{"formula": "InSmS3", "sg": "Pnma", "xc": "HSE06", "remark": "4f levels left out", "calculated minimum direct band gap [eV]": 1.90, "calculated E_gap with SO coupling [eV]": 1.66}
{"formula": "bilayer ruthenate Ca3Ru2O7", "xc": "r2SCAN+U", "calculated minimum direct band gap [eV]": 1.61}
{"formula": "GaCdBO4", "sg": "Pnma", "xc": "HSE06", "calculated minimum direct band gap [eV]": 4.33, "ρ [g/cm³]": 5.85, "energy relative to competing phases [meV per atom]": 24}
{"formula": "V9Mg7O16", "sg": "P-1", "xc": "HSE06", "calculated minimum direct band gap [eV]": 2.92, "ρ [g/cm³]": 4.76}
{"formula": "BeCu2GeS4", "sg": "I-4", "xc": "HSE06", "calculated minimum direct band gap [eV]": 2.33, "calculated E_gap with SO coupling [eV]": 2.20}
{"formula": "GaTe", "sg": "R-3m", "experiment": "GaTe (P63/mmc): smallest direct gap 1.45 eV (film, optical transmission)", "xc": "HSE06", "calculated minimum direct band gap [eV]": 1.02}
{"formula": "Rb2Se2", "sg": "P-62m", "xc": "r²SCAN", "calculated minimum direct band gap [eV]": 1.52}
{"formula": "KBiTe2", "sg": "R-3m", "xc": "HSE06", "calculated minimum direct band gap [eV]": 1.83, "calculated E_gap with SO coupling [eV]": 0.81}
{"formula": "laihunite (Fe3Si2O8)", "experiment": "density 3.967 g/cm³ (laihunite, directly measured, natural mineral)", "xc": "r2SCANh", "calculated minimum direct band gap [eV]": 1.04, "ρ [g/cm³]": 4.13, "energy relative to competing phases [meV per atom]": 65}
{"formula": "Zn2Te3O8", "sg": "C2/c", "experiment": "band gap 3.75 eV (single crystal, optical absorption)", "xc": "HSE06", "calculated minimum direct band gap [eV]": 4.83, "calculated E_gap with SO coupling [eV]": 4.80, "ρ [g/cm³]": 5.41, "energy relative to competing phases [meV per atom]": -11}
{"formula": "MgSbS2Cl", "sg": "C2/m", "xc": "HSE06", "calculated minimum direct band gap [eV]": 2.85}
{"formula": "SrBi2O6", "sg": "P-31m", "experiment": "optical gap 2.0 eV (diffuse reflectance)", "xc": "HSE06", "calculated minimum direct band gap [eV]": 2.94, "calculated E_gap with SO coupling [eV]": 2.83}
{"formula": "K4TeO5", "sg": "I4", "xc": "HSE06", "calculated minimum direct band gap [eV]": 3.50, "calculated E_gap with SO coupling [eV]": 3.48, "ρ [g/cm³]": 3.27, "energy relative to competing phases [meV per atom]": -71}
{"formula": "RhSc3O6", "sg": "R-3", "xc": "HSE06", "calculated minimum direct band gap [eV]": 3.85}
{"formula": "NiGeO3", "sg": "R-3", "xc": "HSE06", "calculated minimum direct band gap [eV]": 4.95, "ρ [g/cm³]": 6.21, "energy relative to competing phases [meV per atom]": 25}
{"formula": "TmAgTe2", "sg": "P3m1", "xc": "HSE06", "remark": "4f levels left out", "calculated minimum direct band gap [eV]": 2.54}
{"formula": "Nb2Mg3O8", "sg": "C2/m", "xc": "HSE06", "calculated minimum direct band gap [eV]": 5.95}
{"formula": "Fe2Ca11N10", "sg": "Cm", "xc": "HSE06", "calculated minimum direct band gap [eV]": 1.60}
{"formula": "monoclinic lithium zirconate", "sg": "C2/c", "case": "no spin", "experiment": "Li2ZrO3 (C2/c): smallest direct gap 5.5 eV (powder, UV-vis diffuse reflectance)", "xc": "r²SCAN", "calculated minimum direct band gap [eV]": 4.49}
{"formula": "InSbTe3", "sg": "R3m", "xc": "HSE06+D3", "calculated minimum direct band gap [eV]": 0.72, "calculated E_gap with SO coupling [eV]": 0.00, "ρ [g/cm³]": 6.88, "energy relative to competing phases [meV per atom]": 7}
{"formula": "Ge4As2Te7", "sg": "R-3m", "xc": "HSE06", "calculated minimum direct band gap [eV]": 0.46, "calculated E_gap with SO coupling [eV]": 0.20}
{"formula": "VCu3Te2Se2", "sg": "Cmm2", "xc": "HSE06", "calculated minimum direct band gap [eV]": 1.54, "calculated E_gap with SO coupling [eV]": 1.13}
{"formula": "SnBi8Ge5O24", "sg": "I-4", "xc": "r2SCANh", "calculated minimum direct band gap [eV]": 4.51, "calculated E_gap with SO coupling [eV]": 4.23, "ρ [g/cm³]": 7.07, "energy relative to competing phases [meV per atom]": 30}
{"formula": "SnInRh3Se2", "sg": "R-3m", "xc": "HSE06", "calculated minimum direct band gap [eV]": 0.54}